First-principles data

Within DFT (PBEsol), WSi3O8 (Cmmm) is found to have a N(E) within ~0.4 eV of E$_{F}$ of 0.328 states/eV per atom.
LiBaB$_{3}$S$_{6}$ (Cc, #9) (+1% biaxial strain in the (001) plane) was studied in DFT (PBE), where its V/N equals 23 Å^3/atom. In the lab, unstrained LiBaB3S6 (Cc) shows a volume of 22.00 Å³/atom (diffraction).